First-principles data

Formula, Symmetry, Functional, Remark, Result, experiment
La6AuZn2, Fmmm, DFT (r2SCAN), -, nearest neighbours (La–Zn) 3.19 Å; nearest neighbours (La–Au) 3.23 Å, -
FeThCl6, "C2/c, monoclinic", r2SCAN+U+rVV10, -, energy above hull 76 meV/atom; density 3.71 g/cm³; formation energy with spin-orbit coupling -1.942 eV/atom, -
Ta3VMoSe10, "R3m, rhombohedral", r2SCAN+rVV10, -, spin polarisation of current -4 %, -
MgNiMnF6, P-31c, r2SCAN+U, -, electron density of states mass 17 m_e; effective density of conduction states at 300 K 1.8e+21 per cm³; distance to the next conduction band of its spin 0.00 eV; distance to the conduction bottom of the other spin 0.67 eV; hole mass 7.0 m_e; hole density of states mass 17 m_e, -
cadmium titanium oxide, "Pnma, orthorhombic", DFT (r2SCAN), -, energy above hull 27 meV/atom; cohesive energy 5.38 eV/atom; density 6.30 g/cm³, density = 6.32 g/cm³ (perovskite)
Ba9Ca3La4Fe8O30, "P1, triclinic", r2SCAN+U, -, electron mass (at 2° from the normal to the bc plane) 11 m_e; electron mass (at 2° from b) 14 m_e, -
LaCoPO, P4/nmm, DFT (r2SCAN), -, unscreened plasma energy of free electrons 3.38 eV; least unscreened plasma energy over polarisations 0.44 eV; lowest plasmon 14.92 eV; sunlight absorbed by an opaque piece 63 %; daylight through a 10 nm film 49 %; width of hyperbolic range 0.56 eV, -
Fe2Si, P4/mmm, DFT (r2SCAN), -, shear modulus 113 GPa; Young's modulus 292 GPa; Poisson ratio 0.29; density 7.26 g/cm³; hydrostatic bulk modulus 229 GPa; universal anisotropy index 0.18, Fe2Si (phase not stated): density = 7 g/cm³
V12Rh3Ga, "Pmmm, orthorhombic", DFT (r2SCAN), -, elastic constant (C11) 412 GPa; elastic constant (C12) 124 GPa; elastic constant (C13) 128 GPa; elastic constant (C22) 406 GPa; elastic constant (C23) 131 GPa; elastic constant (C33) 402 GPa, -
Y3NiPt2Zn3, "P-62m, hexagonal", DFT (r2SCAN), -, absorption of a small sphere in water (400 to 700 nm) 19 μm²/μm³; absorption of a small sphere in water (700 to 1350 nm) 5.7 μm²/μm³, -
KCoTiSe3, P21/m, hybrid DFT (HSE06), -, calculated band gap 0.83 eV, -
alluaudite-type NaCu4(AsO4)3, -, DFT (r2SCAN), -, elastic constant (C11) 149 GPa; elastic constant (C12) 73.0 GPa; elastic constant (C13) 56.4 GPa; elastic constant (C22) 262 GPa; elastic constant (C23) 64.6 GPa; elastic constant (C33) 100 GPa, -
SmCuPb, "P63/mmc, hexagonal", DFT (r2SCAN), -, absorption of a small sphere in water (400 to 700 nm) 17 μm²/μm³; absorption of a small sphere in water (700 to 1350 nm) 4.4 μm²/μm³, -
Li4PtGeO6, "C2, monoclinic", DFT (r2SCAN), -, mean electron effective mass 3.70 m_e, -
Mg4Pd15Bi, "P4/mmm, tetragonal", DFT (r2SCAN), -, states at the Fermi level per eV per atom of its element (Pd 4d) 0.84; states at the Fermi level per eV per atom of its element (Bi 6s) 0.036; states at the Fermi level per eV per atom of its element (Bi 6p) 0.32, -
AgScTe2, P-421m, r2SCAN+rVV10, -, field gradient Vzz (Ag) 4.62 ×10²¹ V/m²; field gradient's asymmetry (Ag) 0.00; field gradient Vzz (Sc) -0.27 ×10²¹ V/m²; field gradient's asymmetry (Sc) 0.50; quadrupole coupling size (Sc) 1.44 MHz; highest NQR line (Sc) 0.300 MHz, -
2H-tungsten diselenide, "P63/mmc, hexagonal", r2SCAN+rVV10, -, hole mass (in the ab plane) 0.77 m_e; hole mass (along c) 0.96 m_e, "WSe2 (1H monolayer, P63/mmc): hole mass = 0.4 m_e (monolayer, doped, scanning SET compressibility), hole mass = 0.42 m_e (monolayer, doped, scanning SET compressibility)"
TiTaIn2, "P4/mmm, tetragonal", DFT (r2SCAN), "metallic, and in good metals electrons carry most of the heat", bulk over shear modulus 1.92; longitudinal sound speed 4.48 km/s; transverse sound speed 2.48 km/s; mean sound speed 2.76 km/s; Debye temperature 307 K; minimum lattice thermal conductivity 0.73 W/(m K), -
Ti2CrCo, "P4/mmm, tetragonal", DFT (r2SCAN), -, permittivity at 633 nm (ε1) 5.0; permittivity at 633 nm (ε2) 24, -
Re2OF8, "C2/m, monoclinic", r2SCAN+rVV10, -, electron density of states mass 17 m_e; effective density of conduction states at 300 K 1.7e+21 per cm³; distance to the next conduction band 0.63 eV; hole mass 2.6 m_e; hole density of states mass 12 m_e; effective density of valence states at 300 K 9.8e+20 per cm³, -
Y5Ru4Si14, P21/c, DFT (r2SCAN), -, mean Bader charge (Y) 1.71 e; mean Bader charge (Ru) -1.20 e; mean Bader charge (Si) -0.27 e, -
BaZn2In, "R3m, rhombohedral", DFT (r2SCAN), -, states at the Fermi level per eV per atom of its element (Ba 5d) 1.09; states at the Fermi level per eV per atom of its element (Zn 3d) 0.010; states at the Fermi level per eV per atom of its element (In 5s) 0.025; states at the Fermi level per eV per atom of its element (In 5p) 0.85, -
C8H10KNO6S, "P-1, triclinic", r2SCAN+rVV10, -, hole density of states mass 14 m_e; effective density of valence states at 300 K 1.3e+21 per cm³; distance to the next valence band 0.01 eV, -
CaNbIr, "P4/nmm, tetragonal", DFT (r2SCAN), -, interband ε2 (0.5 eV) 41; interband ε2 (0.75 eV) 18; interband ε2 (1 eV) 10; interband ε2 (1.25 eV) 7.2; interband ε2 (1.5 eV) 7.7; interband ε2 (2 eV) 13, -